double perovskite Cs2KTbCl6: calculated and measured properties

Lattice constant a. Calculations give 11.11 Å with PBEsol. Measurements give 11.129 Å (powder X-ray diffraction).